DFT results

## Cd2Ca (I4/mmm)
LAK results
volume per atom: 27.5 Å3/atom

## thortveitite (Sc2Si2O7) (C2/m), -3% biaxial strain in the (001) plane
rigid-ion Morse (force field) results
strain energy per atom: 16.77 meV per atom
mean in-plane normal stress in the tension-positive convention: -8.024 GPa

## B20 manganese silicide, -1.6% biaxial strain in the (001) plane
PBEsol results
near-Fermi-level density of states (DOS, window half-width ≈ 0.2 eV): 0.725 states/eV per atom
spin polarisation in the vicinity of the Fermi level: -27.72 %
maximum local spin moment: 0.869 μ_B
mean in-plane normal stress in the tension-positive convention: -7.820 GPa
expt.: unstrained MnSi (P213): ordered moment 0.4 μB (for Mn, roughly, in the limit of 0 K)

## AlInCdSe4, 2D sheet
PBE+D3(BJ) results
EA: 4.56 eV

## AlBN2 (R3m)
MS2 results
calculated bandgap: 3.58 eV

## stishovite (silicon(IV) oxide)
SevenNet-l3i5 (machine-learned potential) results
formation energy: -2.60 eV atom⁻¹
expt.: formation enthalpy -874.4 kJ/mol (stishovite, 298 K)

## GeSiS2Se2 (C2)
LDA results
remark: without LO-TO splitting
highest phonon wavenumber at q = 0 (without LO–TO splitting): 516 cm⁻¹

## HfCoCsO4 (Imm2)
PBE+U results
net spin moment: 0.00 μB/atom

## Bi4PO4Br (C2/m)
PBE results
volume per atom: 19.9 Å3/atom

## Pt3TaS6Te2 (P-6m2)
r²SCAN+rVV10 results
near-Fermi-level density of states (DOS, window half-width ≈ 0.4 eV): 0.563 states/eV per atom

## GeSiO4 (P21)
PBE results
remark: doubtful
hole conductivity effective mass (directional harmonic mean): 2.883 m_0

## FePd (Pm-3m)
PBEsol results
remark: not the ground state
near-Fermi-level density of states (DOS, window half-width ≈ 0.2 eV): 1.457 states/eV per atom
mean magnitude of the group velocity on the Fermi surface: 2.797 10⁵ m/s
spin polarisation in the vicinity of the Fermi level: -84.25 %
maximum local spin moment: 3.039 μ_B
E − E(CuPt-type): 67.92 meV per atom
expt.: FePd (CuAuI type, P4/mmm): ordered moment 2.85 μB (for Fe)

## cubic lanthanum dihydride
MS2 results
volume per atom: 14.9 Å3/atom
expt.: volume 15.17 Å³/atom (diffraction)

## lanthanum lutetium oxide (P3m1)
PBEsol results
remark: without LO-TO splitting
highest phonon wavenumber at q = 0 (without LO–TO splitting): 528 cm⁻¹

## Zr3HfO8 (P-42m)
HSE06@PBE results
calculated bandgap: 6.18 eV

## Ti2InRbO6 (I-42m), at 4 GPa
PW91 results
hole conductivity effective mass (directional harmonic mean): 1.295 m_0

## Pb4Te3Se (Pm-3m), +2% uniaxial strain along [110]
PBE results
strain energy per atom: 2.019 meV per atom
uniaxial stress (+ tensile, − compressive): 0.964 GPa

## potassium hexachloroniobate(V) (I-4m2)
PET-MAD-S 1.6 (machine-learned potential) results
remark: doubtful: it includes the strain energy of another functional's geometry
formation energy: -1.73 eV atom⁻¹

## CdI2-type magnesium dibromide, -1% biaxial strain in the (0001) plane
PBE+D3(BJ) results
strain energy per atom: 1.359 meV per atom
mean in-plane normal stress in the tension-positive convention: -0.770 GPa

## SnSbBr (P3m1)
PBE+D3(BJ) results
formation energy: -0.21 eV atom⁻¹

## Sb2SeTe2, 2D sheet
PBEsol results
remark: doubtful
EA: 4.15 eV

## Y3Sc2InN6 (P3m1), +1% biaxial strain in the (0001) plane
PBE results
effective mass of electrons: 0.33 m_0

## SnGe (F-43m)
r2SCAN results
Hill-averaged shear modulus GH: 36.19 GPa
aggregate Young's modulus Y (VRH): 89.20 GPa
relative total energy (P-3m1 phase taken as zero): -115.9 meV per atom
Poisson's ratio from the Hill-averaged bulk and shear moduli: 0.233
Vickers hardness (empirical model): 5.464 GPa
longitudinal wave velocity of the polycrystalline aggregate: 4.338 km s⁻¹

## ZrSn4Ge5 (R3m)
r2SCAN results
formation energy: 0.13 eV atom⁻¹

## PbWS3Se (P3m1), at 3 GPa
PBE results
calculated bandgap: 0.00 eV

## In2GeHfO7 (Cm), -1.5% biaxial strain in the (001) plane
PBE results
strain energy per atom: 3.830 meV per atom
mean in-plane normal stress in the tension-positive convention: -2.823 GPa

## Ge5SiN8 (Pm), +2% biaxial strain in the (100) plane
rev-vdW-DF2 results
effective mass of electrons: 0.28 m_0

## Fe8Co7Ni (P4/mmm)
vdW-DF-cx results
calculated bandgap: 0.00 eV

## fluorite-type CoSi2 (Fm-3m), at 15 GPa
GFN1-xTB (tight binding) results
remark: without LO-TO splitting
highest phonon wavenumber at q = 0 (without LO–TO splitting): 405 cm⁻¹

## NbAlPbLaO6 (I-4m2)
r2SCAN results
volume per atom: 12.1 Å3/atom

## magnesium monosulfide (P63mc)
r2SCAN results
mass density: 2.073 g/cm^3
mean NN distance: 2.447 angstrom
lattice parameter along the a axis: 4.002 angstrom
lattice parameter c: 26.04 angstrom
average of the 4 shortest interatomic distances from the Mg site: 2.448 angstrom
expt.: MgS (cubic, Fm-3m): density 2.68 g/cm³ (theoretical density)

## KBiAlTaO6 (P4mm)
TPSS results
calculated direct band gap: 2.951 eV